Ti4NiRh [P4/mmm], -2% biaxial strain in the (001) plane / r2SCAN / elastic strain energy 9.973 meV atom⁻¹ / mean biaxial stress (tension positive) -4.858 GPa
AuGeSb [F-43m], ε_[110] = +3%, uniaxial / r²SCAN-L / cell volume per atom 24.1 Å³/atom
Ba2SrCl6 [P-62m], on the lattice of Ba2SrBr6 / r2SCAN / CBM effective mass 0.60 m_0
Ir8Te5S7 [P1], +2.4% biaxial strain parallel to (001) / HSE06 / energy at which optical absorption first reaches 10 per micrometre 1.209 eV / power reflection coefficient at 589 nm 48.99 % / refractive index at 589 nm 4.847 / extinction coefficient at 589 nm 1.954 / refractive index at 193 nm 1.978 / extinction coefficient at 193 nm 2.199
NbFe3Te4 [P-43m] / PBEsol / spin polarization near the Fermi level -83.71 % / largest local spin magnetic moment μ_spin 2.852 Bohr magnetons
CoCu3In2 intermetallic [Cm] / PBEsol / cell volume per atom 14.4 Å³/atom
As2SeTe2 [R-3m] / rVV10 / calculated band gap E_g 0.25 eV [measured: As2SeTe2 (amorphous): optical gap = 0.83 eV (298 K, photon energy where absorption coefficient is about 8 cm-1, optical transmission)]
D022 VPt3 [I4/mmm], no spin / WC (remark: doubtful: it includes the strain energy of another functional's geometry) / ΔE with respect to the FM-initialized state 6.85 meV per V atom
AgCoRhF6 (silver cobalt rhodium fluoride) [P312] / rSCAN (remark: doubtful: it includes the strain energy of another functional's geometry) / formation energy from the elements -1.76 eV/atom
C4H6O2 [Fdd2] / rVV10 / cell volume per atom 8.9 Å³/atom
C10H8N2 [P2_1/c], ε_[001] = +3%, uniaxial / rVV10 / cell volume per atom 10.2 Å³/atom [measured: unstrained C10H8N2 (P21/c): volume = 10.67 Å³/atom (100 K, diffraction)]
ZnInAsS [R3m] / HSE06 / cell volume per atom 24.5 Å³/atom